hybrid DFT (HSE06) run on GeIBr [No. 216] finished: calculated Eg = 3.01 eV
rev-vdW-DF2 run on CuInTe2 [I-42d] finished: net spin moment = 0.00 Bohr magnetons per atom
DFT (r2SCAN) run on Ca3Pd4Ge4 [No. 217] finished: net spin moment = 0.00 Bohr magnetons per atom
DFT (r2SCAN) run on ScCuSi [No. 189] finished: ω_max(Γ) without LO-TO splitting = 383 1/cm, min. optical phonon freq. = 123 1/cm, RMS phonon frequency = 237 1/cm
DFT (r2SCAN) run on Na2Ge2O5 [No. 14] finished: elastic shear modulus = 27 GPa, E = 67 GPa
DFT (r2SCAN) run on Sr(ClO2)2 [No. 8] finished: net spin moment = 0.00 Bohr magnetons per atom
HSE06, on the structure from r²SCAN, of the electrons alone, at long wavelengths run on Li2Be2SbAs [P3m1] finished: HSE06 birefringence = 0.100, HSE06 refractive index = 3.265
hybrid DFT (HSE06) run on BiB2O4F [No. 8] finished: average volume per atom = 16.3 Å³/atom; vs expt.: BiB2O4F (P32): volume 10.52 Å³/atom (diffraction)
HSE06+D3 run on PdIBr [No. 4] finished: formation energy from the elements = -0.35 eV per atom
DFT (r2SCAN) run on TlLa2IO8 [No. 12] finished: density = 6.71 g/cm3, ΔE vs. competing phases = 69 meV/atom, crystal binding energy relative to isolated atoms = 4.71 eV per atom
hybrid DFT (HSE06) run on MgCN2 [R-3m] finished: ε(0) = 8.6
r²SCAN+rVV10 run on monoclinic Cu2SnS3 finished: average volume per atom = 19.7 Å³/atom; vs expt.: volume 20.11 Å³/atom (diffraction)
at 1064 nm, r²SCAN carried to HSE06's gap by Miller's rule run on RbCaIrH6 [No. 156], wavelength: 1064 finished: effective nonlinear optical coefficient at 1064 nm maximized over phase-matching directions = 3.19 pm/V, phase-matched figure of merit d_eff²/n³ at 1064 nm = 1.81 pm²/V², d_powder(1064 nm) = 2.66 pm/V, largest nonlinear optical coefficient d at 1064 nm with all waves polarised in the same direction = 3.79 pm/V
DFT (r2SCAN) run on Mg4Pt5ZnGe5 [No. 119] finished: formation energy from the elements = -0.57 eV per atom
DFT (r2SCAN) run on CuAuSn [No. 62] finished: net spin moment = 0.00 Bohr magnetons per atom
DFT (r2SCAN) run on Cs2LiBiO4 [No. 36] finished: average volume per atom = 21.3 Å³/atom
DFT (r2SCAN) run on Hf2Re3N2 [No. 139] finished: net spin moment = 0.00 Bohr magnetons per atom
hybrid DFT (HSE06) run on KLi2As [No. 59] finished: calculated direct band gap = 1.37 eV, density = 2.28 g/cm3, ΔE vs. competing phases = -11 meV/atom
DFT (r2SCAN) run on YAuAl3 [No. 107] finished: density = 6.28 g/cm3, ΔE vs. competing phases = -20 meV/atom, crystal binding energy relative to isolated atoms = 4.32 eV per atom, electronic DOS g(EF) = 0.24 per eV per atom
anisotropic Eliashberg theory in PBEsol run on BaAgIn2Bi [I4mm] finished: Tc (aniso. Eliashberg) = 0.9 K
r²SCAN with independent particles and HSE06's gap, at long wavelengths run on NASICON-type NaTi2(AsO4)3 finished: zero-frequency birefringence at the independent-particle level = 0.000, index of refraction n(λ → ∞) at the independent-particle level = 1.83
r²SCAN+rVV10 run on Ga2S3 [R-3m] finished: min. optical phonon freq. = -175 1/cm, wavenumber of the highest vibrational mode at the Brillouin zone center with TO–LO splitting = 351 1/cm
r²SCAN+rVV10 run on NaAgSe [No. 129] finished: density = 5.47 g/cm3, ΔE vs. competing phases = -27 meV/atom, crystal binding energy relative to isolated atoms = 3.07 eV per atom
r²SCAN+rVV10, averaged at 300 K run on HgCl2 [No. 166] finished: mean hole effective mass mh* = 1.768 mₑ
DFT (r2SCAN) run on Pd3Po2 [R32] finished: energy width of the hyperbolic regime = 0.00 eV, CIELAB chroma C*ab = 12, L* = 81, a* value = -1, yellowness (b*) = 12, minimum plasma energy over polarizations = 3.54 eV
r²SCAN+rVV10 run on IrTe2 [No. 164] finished: average volume per atom = 24.4 Å³/atom; vs expt.: IrTe2 (C2): volume 23.77 Å³/atom (100 K, diffraction)
DFT (r2SCAN) run on KRhO2 [No. 194] finished: net spin moment = 0.00 Bohr magnetons per atom
DFT (r2SCAN) run on SrTh2N2F4 [P-3m1] finished: ε(0) = 14.5
DFT (PBEsol) run on BaAg2Ge2 [No. 139] finished: formation energy from the elements = -0.38 eV per atom
optB86b-vdW run on BiCl3 [No. 176] finished: ΔE vs. competing phases = 15 meV/atom
DD-r²SCANH with spin-orbit coupling run on CaSnN2 [No. 166] finished: offset of the lowest direct gap above the band gap computed with DD-r²SCANH = 0.06 eV
DFT (r2SCAN) run on α-TiPt finished: density = 13.04 g/cm3, ΔE vs. competing phases = 6 meV/atom, electronic DOS g(EF) = 0.75 per eV per atom